Simulation summary

[HSE06] calcium zinc arsenide (Ca3Zn2As4) in C2/m, (010) slab, 8.2 Å thick film: computed E_g = 0.30 eV
[PBEsol] Ba2ZnHg3Al2Ge2 in C2: computed E_g = 0.00 eV
[HISS] ordered Cd0.2Zn0.8S(100) surface in Imm2, 7.7 Å thick film: computed E_g = 3.83 eV [lab value: Cd0.2Zn0.8S (alloy, F-43m): band gap 3.25 eV (film, 190 nm, optical absorption)]
[PBEsol] CrPd3Cu3 intermetallic, (0001) thin film, ~11 Å thick, indexed on the ordered crystal's axes, outermost Cr replaced by Mn: computed E_g = 0.00 eV
[optB86b-vdW] Mg6SSe5(010) surface in C2/m, 17.2 Å thick film: computed E_g = 1.17 eV
[HISS] strontium scandium oxide (Sr2Sc2O5) in C2/m, (110) slab, 7.7 Å thick film: computed E_g = 4.55 eV
[HSE06] AgAl intermetallic in P21/m: computed E_g = 0.00 eV
[PBEsol+DMFT] molybdenum tungsten iron sulfide (Mo5WFe2S8) in P1: computed E_g = 0.00 eV
[r2SCAN] SrAs2O6(10-11) surface in P63/mcm, 3.9 Å thick film: computed E_g = 4.17 eV
[HSE06+D3(BJ)] W4MoS7Se3 in Cm: computed E_g = 1.54 eV
[WC] ε1-Cu3Ge in Pmmn, (100) surface, 8.3 Å film: computed E_g = 0.00 eV
[HISS] Sc5Co4Cu intermetallic in P4/mmm, (110) slab, 8.7 Å thick film: computed E_g = 0.00 eV
[HSE06] Ti5Fe4Ga intermetallic in P4/mmm: computed E_g = 0.00 eV
[HSE06] RuPt8 intermetallic in I4/mmm: computed E_g = 0.00 eV
[vdW-DF2] RbPtO6I(11-20) surface in P312, 7.8 Å thick film: computed E_g = 0.90 eV
[HSE06] Na2AgBi3ZrS8 in C2/m: computed E_g = 1.82 eV
[HSE06] hcp Ru(10-11) surface, 6.1 Å thick film: computed E_g = 0.00 eV [lab value: bulk Ru (hexagonal, P63/mmc): band gap 0 eV (a metal, no gap)]
[LDA] Hf6CN5 in C2/m: computed E_g = 0.00 eV
[MS-PBEl] SrRhSn intermetallic in P4/nmm: computed E_g = 0.00 eV
[HSE06] Ta7Ir6 intermetallic in R-3m, (10-11) slab, 8.9 Å thick film: computed E_g = 0.00 eV
[HSE06] Sc3ZrO6 in P21/m: computed E_g = 0.00 eV
[HSE06] molybdenum ruthenium germanide (MoRu3Ge4) in R3: computed E_g = 0.00 eV
[PBEsol+DMFT] NaBa2RuO6 in Fm-3m, (110) surface, 8.7 Å film: computed E_g = 0.00 eV
[PBEsol] YSi2 in P6/mmm, (10-11) surface, 7.8 Å film: computed E_g = 0.00 eV [lab value: bulk YSi2 (phase not stated): band gap 0 eV (metallic, no gap)]